[r²SCAN+rVV10] Rh2Al2Bi in P-3m1: mass density = 8.83 g/cm³, decomposition energy ΔE_d (compound minus competing phases) = 40 meV per atom, cohesive energy = 5.22 eV/atom, Fermi-level density of states = 0.21 per eV per atom
[r²SCAN] CaHf2MnSe6 in P312, #149: highest magnetic moment on any atom = 4.41 μB, μ_0M_s = 0.00 T, energy of the lowest non-ferromagnetic order relative to the ferromagnetic state = -2.2 meV per magnetic atom
[r²SCAN+rVV10] NbSn2Te6 in P1, #1: formation energy = -0.30 eV/atom
[r²SCAN] CoFe3Hf2 in R-3m, #166: net magnetization = 1.19 μ_B/atom
[r²SCAN] Nb4O5 in Cmmm, element: Li: avg. E_bind per interstitial Li atom = 1.09 eV, average Li insertion potential vs. Li metal = 1.09 V, relative volume change on filling with lithium = 5.6 %, lithium atoms accommodated per host formula unit = 2, ΔE vs. competing phases (Li-filled host) = 146 meV per atom
[r²SCAN] CoMn in P4/nmm, #129: bulk elastic modulus = 132 GPa
[r²SCAN] GeHf2O6 in P-1, #2: mass density = 9.11 g/cm³, decomposition energy ΔE_d (compound minus competing phases) = 20 meV per atom, cohesive energy = 6.87 eV/atom
[r²SCAN+rVV10] ThTe in Fm-3m: mass density = 9.58 g/cm³, decomposition energy ΔE_d (compound minus competing phases) = 99 meV per atom, cohesive energy = 5.61 eV/atom, Fermi-level density of states = 0.79 per eV per atom [experiment: ThTe (CsCl type, Pm-3m): density = 10.61 g/cm³ (X-ray density)]
[LDA against the same mixture relaxed again] Ta2Ni3CuGa2 in Pn-3m, compare: mixture: ΔE_LDA vs. competing-phase mixture = 75 meV per atom
[r²SCAN] AuCoO2 in R-3m, #166: net magnetization = 0.00 μ_B/atom
[PBEsol+DMFT at 600 K, paramagnetic] B2GeNiO6 in R-3, #148, double counting: following, bands: pbesol, kelvin: 600: DMFT band gap in the paramagnetic phase = 5.3 eV, largest persistent on-site moment along one axis in the paramagnetic DMFT solution = 1.89 μB, largest unscreened (instantaneous) local moment along one axis within DMFT = 1.92 μB
[r²SCAN] O7Ti2Y2 in C2/m, #12: mean atomic volume = 14.7 Å³ per atom [experiment: O7Ti2Y2 (Fd-3m): volume = 11.70 Å³/atom (293 K, diffraction)]